DFT results

## monoclinic ordered InTe0.25Se0.25S0.5 (space group Pm, No. 6), (001) plane strained biaxially by -2.25%
HSE06@PBE results
calculated direct gap Eg,dir: 1.843 eV

## hexagonal ordered InSe0.5S0.5 (space group P-6m2, No. 187)
GW (G0W0@PBE) results
calculated direct gap Eg,dir: 1.191 eV

## orthorhombic ordered Sn0.5Si0.5O2 (space group Pnc2, No. 30), +1.12% shear deformation between [001] and [010]
PBE0 results
calculated direct gap Eg,dir: 4.658 eV

## cubic zinc monoselenide, uniaxial strain ∥ [111]: +2%, transverse dimensions constant
DFT-PBE results
calculated direct gap Eg,dir: 1.082 eV
lab value: unstrained ZnSe (F-43m): band gap 2.7 eV (bulk)

## NaCl-type gallium mononitride, (001) in-plane biaxial strain of -4.5%, no out-of-plane cell relaxation
HSE06@PBE results
calculated direct gap Eg,dir: 4.462 eV
lab value: unstrained GaN (P63mc): band gap 3.36 eV (bulk)

## trigonal ordered CuGa0.5Al0.5O2 (space group P-3m1, No. 164), uniaxially strained by +0.5% along [11-20]
PBE0 results
calculated direct gap Eg,dir: 4.639 eV

## orthorhombic InPS3 (space group Immm, No. 71)
mBJ results
calculated direct gap Eg,dir: 2.173 eV

## Cu2GaInSe4 (space group I-4)
PBE0 results
calculated direct gap Eg,dir: 1.694 eV

## rhombohedral SnAl2SrO6 (space group R32, No. 155)
HSEsol results
calculated direct gap Eg,dir: 1.932 eV

## AgLi7O4 (space group Cm), on the lattice of NaLi7O4
HSEsol results
calculated direct gap Eg,dir: 3.739 eV

## LaCo3B4O12 (space group R32), +3% biaxial strain in the (0001) plane, other dimensions held
DFT-HSE06 results
calculated direct gap Eg,dir: 3.508 eV

## cubic perovskite rubidium trifluorocadmate, +2.25% shear deformation between [001] and [110]
PBE+SOC results
calculated direct gap Eg,dir: 4.316 eV

## rhombohedral GaInO3 (space group R-3, No. 148)
DFT-PBEsol results
calculated direct gap Eg,dir: 1.664 eV
lab value: GaInO3 (β-Ga2O3 type, C2/m): band gap 3.3 eV (approximate)

## hexagonal Be3SrO4 (space group P-62c, No. 190)
DFT-HSE06 results
calculated direct gap Eg,dir: 5.626 eV

## tetragonal ordered Zr0.5Hf0.5O2 (space group P-4m2, No. 115), (001) plane strained biaxially by +2%
GW (G0W0@PBEsol) results
calculated direct gap Eg,dir: 5.622 eV

## orthorhombic Ti2HfGeO8 (space group Pmm2, No. 25)
GW (G0W0@PBE) results
calculated direct gap Eg,dir: 4.180 eV

## Ga2Al3As5 (space group R3m)
DFT-PBE results
calculated direct gap Eg,dir: 0.863 eV

## trigonal ScYN2 (space group P3m1, No. 156), uniaxially strained by +3% along [0001]
DFT-HSE06 results
calculated direct gap Eg,dir: 1.672 eV

## InHgAsS3 (space group Cc)
DFT-PBE results
calculated direct gap Eg,dir: 0.951 eV

## GaS (gallium monosulfide), 2D slab
DFT-HSE06 results
calculated direct gap Eg,dir: 3.444 eV

## monoclinic Zr2HfSiO8 (space group Pm, No. 6)
GW (G0W0@PBE) results
calculated direct gap Eg,dir: 4.547 eV

## w-boron nitride, (0001) in-plane biaxial strain of +3%, no out-of-plane cell relaxation
non-SCC DFTB (tight binding) results
calculated direct gap Eg,dir: 7.987 eV
lab value: BN (hexagonal layered, P63/mmc): smallest direct gap 6.36 eV (film, 300 K, photocurrent excitation spectroscopy)

## triclinic ordered Zr0.5Hf0.25Ti0.25O2 (space group P1, No. 1), (100) plane strained biaxially by +1%
GW (G0W0@PBEsol) results
calculated direct gap Eg,dir: 4.816 eV

## rhombohedral Li2Rb2AsBr (space group R3m, No. 160), cell parameters taken from K2Li2AsBr
HSEsol results
calculated direct gap Eg,dir: 0.955 eV

## trigonal ordered GaP0.5As0.5 (space group P3m1, No. 156)
DFT-PBE results
calculated direct gap Eg,dir: 0.910 eV
lab value: GaP0.5As0.5 (alloy, F-43m): smallest direct gap 2.04 eV (polycrystal, 1e+17 carriers per cm³, 300 K, electroreflectance)

## monoclinic ordered Si0.5Ge2.5N4 (space group Pm, No. 6), uniaxially strained by +2.4% along [010]
HSE06@PBE results
calculated direct gap Eg,dir: 3.629 eV

## α-caesium chloride (space group Pm-3m, No. 221), (001) plane strained biaxially by +0.75%
DFT-HSE06 results
calculated direct gap Eg,dir: 6.609 eV
lab value: unstrained CsCl (Pm-3m): band gap 8.1 eV

## orthorhombic MoO3 (molybdic oxide) (space group Pna21, No. 33), +2.25% shear deformation between [001] and [010]
DFT (LDA) results
calculated direct gap Eg,dir: 1.577 eV
lab value: MoO3 (orthorhombic alpha-MoO3, Pnma): smallest direct gap 3.2 eV (nanostructure, diffuse reflectance spectroscopy)

## GeSb2STe3, 2D slab, uniaxially strained in-plane by -3%, normal to a shortest lattice vector
DFT-PBEsol results
calculated direct gap Eg,dir: 0.436 eV

## Na2PbO2 (space group P212121)
HSE06@PBE results
calculated direct gap Eg,dir: 3.349 eV

## orthorhombic SrSi2 (strontium disilicide) (space group Pnma, No. 62)
HSE06@PBE results
calculated direct gap Eg,dir: 1.309 eV
lab value: SrSi2 (P4132): smallest direct gap 0.04 eV (polycrystal, interband onset in infrared optical conductivity)

## rhombohedral ordered HgSe0.5Te0.5 (space group R3m, No. 160)
B3LYP results
remark: doubtful: the k-mesh, or the interpolation on it, may be too coarse
calculated direct gap Eg,dir: 0.350 eV